First-principles data

Crystal & Symmetry & Case & Functional & Remark & Result & experimental value \\
\hline
Zr$_{2}$VCN$_{2}$ & P3m1 & - & r2SCAN & - & formation energy -1.4 eV per atom & - \\
diberyllium carbide & Fm$\bar{3}$m & biaxial ε$_{∥}$ = -3%, (001) plane & PBEsol & - & lowest optical phonon at the zone centre (negative if imaginary) 692.7 cm⁻¹; mean lattice thermal conductivity at 300 K 149.7 W/(m K); lattice thermal conductivity across the c axis at 300 K 148.9 W/(m K); lattice thermal conductivity along the c axis at 300 K 151.4 W/(m K); mean lattice thermal conductivity at 300 K with a single isotope of each element 152.1 W/(m K) & unstrained Be2C (CaF2 type, Fm-3m): thermal conductivity 21 W/(m K); unstrained Be2C (Fm-3m): thermal conductivity 20.9 W/(m K) (ceramic, 293 to 697 K, hot-pressed or sintered); unstrained Be2C (cubic, Fm-3m): thermal conductivity 21 W/(m K) (293 K) \\
Ni$_{3}$Mg$_{2}$P & R$\bar{3}$m & - & PBE & - & formation energy -0.5 eV per atom & - \\
beta-cristobalite SiO2 & I-42d & - & PBEsol & - & volume 15 Å³ per atom & SiO2 (P3221): volume 12.58 Å³/atom (298 K, diffraction) \\
Al$_{2}$InPAs$_{2}$ & I$\bar{4}$m2 & - & PET-OMAD-S (machine-learned potential) & - & volume 24 Å³ per atom & - \\
fluorite-type niobium dihydride & - & - & MS2 & - & density of states within about 0.4 eV of the Fermi level 0.366 states/eV per atom & - \\
zinc blende gallium(III) arsenide & - & P = 2 GPa & WC & - & volume 23 Å³ per atom & GaAs (F-43m) at ambient pressure: volume 22.59 Å³/atom (diffraction) \\
MoCoSi$_{4}$ & P4/mmm & - & PBEsol & - & elastic constant C33 504.4 GPa; elastic constant C44 126.5 GPa; Drude plasma energy (mean over directions) 4.035 eV; Drude plasma energy (in the basal plane) 4.384 eV; Drude plasma energy (along c) 3.224 eV; resistivity times mean free path, ρλ (mean over directions) 19.57 10⁻¹⁶ Ω m² & - \\
B2 MgSc & - & - & LDA & - & elastic constant C44 56.77 GPa; Drude plasma energy (mean over directions) 4.244 eV; resistivity times mean free path, ρλ (mean over directions) 9.728 10⁻¹⁶ Ω m²; Poisson's ratio (Hill average) 0.273 & - \\
rutile GeO2 & P42/mnm & at 6 GPa & rigid-ion Morse (force field) & - & volume 9 Å³ per atom & GeO2 (P42/mnm) at ambient pressure: volume 9.20 Å³/atom (diffraction) \\
A15 SnV$_{3}$ & Pm$\bar{3}$n & - & PBE & without LO-TO splitting & highest zone-center phonon frequency 251 cm⁻¹ & - \\
CaC2-type yttrium dicarbide & - & uniaxial strain ε = -2% along [001] & PBEsol & without LO-TO splitting & highest zone-center phonon frequency 1688 cm⁻¹ & - \\
zinc blende cadmium(II) telluride & F$\bar{4}$3m & biaxial ε$_{∥}$ = +3%, (001) plane & PBEsol & without LO-TO splitting & highest zone-center phonon frequency 139 cm⁻¹ & unstrained CdTe (F-43m): highest zone-centre phonon 141 cm⁻¹ (Raman scattering) \\
SnPtMgLi & F$\bar{4}$3m & - & PET-OMAD-S (machine-learned potential) & - & volume 16 Å³ per atom & volume 16.36 Å³/atom (diffraction) \\
Hg$_{3}$CdSe$_{4}$ & P$\bar{4}$3m & - & LDA & - & volume 28 Å³ per atom & - \\
cubic strontium difluoride & Fm$\bar{3}$m & - & GW (G₀W₀@PBE) & - & theoretical smallest direct gap 10.35 eV & - \\